DFT results

[PET-MAD-S 1.6 (machine-learned potential)] MoReS4 (Pm), atomically thin sheet, 1 ML (remark: doubtful: it includes the strain energy of another functional's geometry): formation enthalpy = -0.68 eV/atom
[r²SCAN] paradamite (HZn2AsO5): formation enthalpy = -1.51 eV/atom; vs experiment: HZn2AsO5 (Pnnm): formation enthalpy = -1402 kJ/mol (powder, 298.15 K, acid-solution calorimetry in 5 N HCl)
[PET-OMat-S (machine-learned potential)] Al3InAsSb3 (R3m): formation enthalpy = -0.18 eV/atom
[r²SCAN] Ag4Br3Cl (P-43m): formation enthalpy = -0.53 eV/atom
[PET-OMat-S+D3(BJ) (machine-learned potential)] CaY2Te2Se2 (P2/m): formation enthalpy = -1.71 eV/atom
[r2SCAN+rVV10+SOC] TeSe11 (C2) (remark: doubtful: it includes the strain energy of another functional's geometry): formation enthalpy = 0.00 eV/atom
[PET-OMat-S (machine-learned potential)] NaY2ScS4 (C2/m): formation enthalpy = -1.89 eV/atom
[SevenNet-0 (machine-learned potential)] TaW (Cmmm): formation enthalpy = -0.16 eV/atom
[MACE-MPA-0 (machine-learned potential)] Zr3C (P6322): formation enthalpy = -0.42 eV/atom
[PBE] HfZr2CN2 (Imm2) (remark: doubtful: it includes the strain energy of another functional's geometry): formation enthalpy = -1.56 eV/atom
[LDA] NbWO4 (Cm), atomically thin sheet, 1 ML (remark: doubtful: it includes the strain energy of another functional's geometry): formation enthalpy = -2.47 eV/atom
[MACE-MPA-0 (machine-learned potential)] Ba2SrZr3O9 (P-3m1): formation enthalpy = -3.37 eV/atom
[MACE-MPA-0+D3(BJ) (machine-learned potential)] ZrTiO4 (Pmc21): formation enthalpy = -3.23 eV/atom; vs experiment: ZrTiO4 (Pbcn): formation enthalpy = -2024.1 kJ/mol (298 K)
[r2SCAN+rVV10] Bi2Te3 (R-3m), atomically thin sheet, 1 ML (remark: doubtful: it includes the strain energy of another functional's geometry): formation enthalpy = -0.20 eV/atom
[PBE] CsCl-type CsBr (Pm-3m) (remark: doubtful: it includes the strain energy of another functional's geometry): formation enthalpy = -1.81 eV/atom; vs experiment: formation enthalpy = -97.7 kcal/mol (298 K)
[PBEsol] NaBiSe2 (R3m): formation enthalpy = -0.51 eV/atom
[revPBE] Ag2PdP2O7 (C2/c) (remark: doubtful: it includes the strain energy of another functional's geometry): formation enthalpy = -1.25 eV/atom
[LDA] Hf2SSe2Te (Pm), atomically thin sheet, 1 ML (remark: doubtful: it includes the strain energy of another functional's geometry): formation enthalpy = -1.26 eV/atom
[PBEsol] Ti4VCN4 (R3m) (remark: doubtful: it includes the strain energy of another functional's geometry): formation enthalpy = -1.82 eV/atom
[PET-OMAD-S (machine-learned potential)] Ru3Pd (Pm-3m): formation enthalpy = 0.27 eV/atom
[PBE] RbO (Immm): formation enthalpy = -1.00 eV/atom; vs experiment: formation enthalpy = -472 kJ/mol for Rb2O2 (298 K)
[PBE+D3(BJ)] BiAsSeTe2 (R3m), sheet, 1 layer: formation enthalpy = -0.08 eV/atom
[PBE] FeNi2Zn (Pmmm) (remark: doubtful: it includes the strain energy of another functional's geometry): formation enthalpy = -0.14 eV/atom
[revPBE] Ru2O3 (C2/c) (remark: doubtful: it includes the strain energy of another functional's geometry): formation enthalpy = -0.59 eV/atom
[MACE-MPA-0 (machine-learned potential)] GdYAl2O6 (R32): formation enthalpy = -3.43 eV/atom
[MACE-MPA-0 (machine-learned potential)] TiSnSe4 (P2/m) (remark: doubtful: it includes the strain energy of another functional's geometry): formation enthalpy = -0.68 eV/atom
[SevenNet-0 (machine-learned potential)] Cs2GeF6 (Fm-3m): formation enthalpy = -2.75 eV/atom
[PBE+D3(BJ)] Ga3Se2S (Cm), atomically thin sheet, 1 ML: formation enthalpy = -0.56 eV/atom
[PET-OMAD-S (machine-learned potential)] ZrMoCS (P-6m2): formation enthalpy = -0.89 eV/atom
[LDA] MgCdZnS3 (C2221): formation enthalpy = -1.00 eV/atom
[r²SCAN] Sc4Zr2TiO12 (R-3) (remark: doubtful: it includes the strain energy of another functional's geometry): formation enthalpy = -3.67 eV/atom
[MACE-MPA-0 (machine-learned potential)] Zr2N (P42/mnm): formation enthalpy = -1.26 eV/atom